hexagonal soda ash [P6₃/mmc]
functional: SevenNet-l3i5+D3(BJ) (machine-learned potential)
V/N: 12.2 Å^3/atom
experimental value: Na2CO3 (C2/m): volume = 11.56 Å³/atom (295 K, diffraction)

hexagonal Hf₂As [P-62m]
functional: r2SCAN+SOC
E_f: -0.82 eV atom⁻¹

Mg2ZnO3 [P42/mmc]
functional: r2SCAN
cell length a: 5.571 angstrom
unit cell dimension c: 5.590 angstrom

trigonal SrRu₂O₆ (11-20) [P-31m], 5.2 Å thick
functional: r2SCAN
E_surf: 0.67 J/m²

orthorhombic TiNbNi [Ima2], neutral vacancy on the Nb sublattice (V(Nb)), cell size N_atoms = 24
functional: r2SCAN
average outward displacement of the defect's nearest neighbors: -0.089 angstrom
maximum host-atom displacement: 1.243 angstrom

tetragonal Ca₂AgZn₄Ge₃ [P-4m2]
functional: PBEsol
DOS near E_F (about ±0.4 eV): 0.260 states/eV per atom

CdZn2Se3 [P31m], (10-10) surface, 12.2 Å film
functional: r2SCAN+D3(BJ)-ATM
EA: 3.85 eV

trigonal WVS₄ [P-3m1], Cr at the vanadium position (Cr(V)), substitution level 1/6
functional: HSE06+D3(BJ)
DOS near E_F (about ±0.4 eV): 0.083 states/eV per atom
spin polarization near the Fermi level: -63.52 %
cell spin magnetic moment: 4.904 μB
maximum spin magnetic moment on a single atom: 2.416 μB

monoclinic BaGe₃TeSe₃ [Cm]
functional: r2SCAN
remark: doubtful: it includes the strain energy of another functional's geometry
enthalpy of mixing ΔH_mix from the Pm end members BaGe₃Se₄ and BaGe₃Te₄: 31.65 meV/atom

trigonal RbGeVCl₆ (11-20) [P312], 9.8 Å thick
functional: HLE16
VBM depth below vacuum: 7.59 eV

monoclinic Ag₄Cu (0 0 1) [C2/c], 4.6 Å thick
functional: PBEsol
E_surf: 1.05 J/m²

tetragonal AgCuAl₂S₄ [I-42m], Ge at the Al position (Ge(Al)), substitution level 1/8
functional: r2SCAN+rVV10
remark: doubtful
cell spin magnetic moment: 0.111 μB
maximum spin magnetic moment on a single atom: 0.020 μB

tetragonal Hf₅NbIn₂ (1 0 0) [I4/mmm], 10.8 Å thick
functional: PBEsol
E_surf: 1.71 J/m²

orthorhombic ZrIBr₂ [Amm2], neutral Zr-on-I antisite (Zr(I)), pure-element reservoirs, 32-atom supercell
functional: HSE06+D3(BJ)
remark: doubtful: it includes the strain energy of another functional's geometry
formation enthalpy: 6.45 eV

BaMgAu, (101)-oriented film, ca. 12 Å thick, in the ordered crystal's own setting
functional: r2SCAN
WF: 3.40 eV

tetragonal Rh₄Al (1 1 0) [I4/m], 4.2 Å thick
functional: EV93
WF: 3.93 eV

tetragonal Ba₂AgO₄ (1 0 0) [I4/mmm], 10.3 Å thick
functional: HSE06
calculated bandgap energy: 0.00 eV

monoclinic Si₇C₃Ge₄ [Cm]
functional: GFN1-xTB (tight binding)
DOS near E_F (about ±0.4 eV): 0.054 states/eV per atom

monoclinic Mg₂HgZnTe₄ [Pm], Bi at the Te position (Bi(Te)) (next to 1 Hg, 1 Mg and 2 Zn), substitution level 1/16
functional: HSE06
calculated max. energy gap near E_F: 0.975 eV
calculated E_LUMO − E_HOMO: 0.000 eV

tetragonal Zr₂PdAl₂ (1 0 0) [P4/mbm], 19.4 Å thick
functional: r2SCAN
E_surf: 1.94 J/m²

tetragonal NdRu₂Ge₂ (1 0 0) [I4/mmm], 8.4 Å thick
functional: r2SCAN+rVV10
remark: doubtful: it includes the strain energy of another functional's geometry
E_surf: 2.23 J/m²

hexagonal Ni₃Pt [P6₃/mmc]
functional: MACE-MPA-0 (machine-learned potential)
E_f: -0.05 eV atom⁻¹

trigonal Ba₃Mg₂Cu₂Sb₄ [P-3m1], neutral vacancy on the Ba sublattice (V(Ba)) (9-fold site), cell size N_atoms = 44
functional: B3LYP
calculated E_LUMO − E_HOMO: 0.000 eV

CeCu₂Si₂, (100)-oriented film, ~8 Å thick, outermost Ce replaced by Y
functional: HSE12s
WF: 4.29 eV

monoclinic Ti₆CN₃ (1 0 0) [P2₁/m], 8.0 Å thick
functional: HSE06
calculated bandgap energy: 0.00 eV

Ce4TeSe3Cl4 [I4mm]
functional: PBEsol
density: 6.138 g/cc
mean nearest-neighbour distance: 2.932 angstrom
cell length a: 6.081 angstrom
unit cell dimension c: 15.61 angstrom
avg. distance from Te to its 13 NNs: 3.451 angstrom
avg. distance from Se to its 13 NNs: 3.438 angstrom

tetragonal ZrWN [P4/nmm]
functional: r2SCAN
DOS near E_F (about ±0.4 eV): 0.853 states/eV per atom

monoclinic In₃Ga₃N₂As₄ [Cm], P at the N position (P(N)), substitution level 1/6
functional: BEEF-vdW
remark: doubtful: it includes the strain energy of another functional's geometry
ΔE_sub: -0.90 eV

tetragonal ZrTiAg (0 0 1) [P4/nmm], 9.3 Å thick
functional: PBEsol
E_surf: 1.50 J/m²

monoclinic YCu₂O₄ [C2/c], As at the O position (As(O)), substitution level 1/16
functional: HSE06
DOS near E_F (about ±0.4 eV): 0.000 states/eV per atom
cell spin magnetic moment: 5 μB
maximum spin magnetic moment on a single atom: 0.716 μB

V5Ga3 [Fmmm]
functional: LDA
DOS near E_F (about ±0.4 eV): 0.701 states/eV per atom

monoclinic Mn₂FeCo [Cm]
functional: r2SCAN
calculated bandgap energy: 0.00 eV